BaZrSe3 (Cmc21) was studied in HSE06 hybrid DFT, where its calculated direct band gap equals 0.12 eV.
Within HSE06 hybrid DFT, LiNbO3-type FeInO3 is found to have a calculated direct band gap of 3.79 eV and a crystal density of 6.45 g/cm^3.
Within r2SCAN+rVV10, Rb3Mo2I9 (R3m) is found to have a calculated direct band gap of 2.02 eV.
Zn(OH)F (Pnma) was studied in r2SCAN+rVV10, where its calculated direct band gap equals 3.60 eV.
Within r2SCAN+U, KNa2FeF6 (Fm-3m) is found to have a calculated direct band gap of 4.05 eV.
Cs2O (Fm-3m) was studied in r2SCAN+rVV10, where its calculated direct band gap equals 1.97 eV. Experimentally, Cs2O (R-3m) has a smallest direct gap of 2.2 eV (powder, 4.2 K, optical absorption).
Within r2SCAN+U, Ni3MnCl8 (R-3m) is found to have a calculated direct band gap of 2.62 eV.
Within HSE06 hybrid DFT, GaBS3 (Cc) is found to have a calculated direct band gap of 3.37 eV.
filled skutterudite ThFe4P12 was studied in HSE06 hybrid DFT, where its calculated direct band gap equals 1.26 eV.
Within HSE06 hybrid DFT, Na2B4O6(C2O4) (P1) is found to have a calculated direct band gap of 5.03 eV.
HgMnS2 (R3m) was studied in HSE06 hybrid DFT, where its calculated direct band gap equals 1.63 eV.
Within HSE06 hybrid DFT, SrCdSiS4 (I-4) is found to have a calculated direct band gap of 3.41 eV.
Within HSE06 hybrid DFT, CuHgSbTeSe2 (Cmc21) is found to have a calculated direct band gap of 0.26 eV.
BaSr2Cu3P3 (P-62m) was studied in HSE06 hybrid DFT, where its calculated direct band gap equals 0.76 eV.
BiSc2Se3I3 (P21/m) was studied in r2SCAN+rVV10, where its calculated direct band gap equals 1.93 eV.
Within HSE06 hybrid DFT, monoclinic fergusonite LuNbO4 is found to have a calculated direct band gap of 5.32 eV.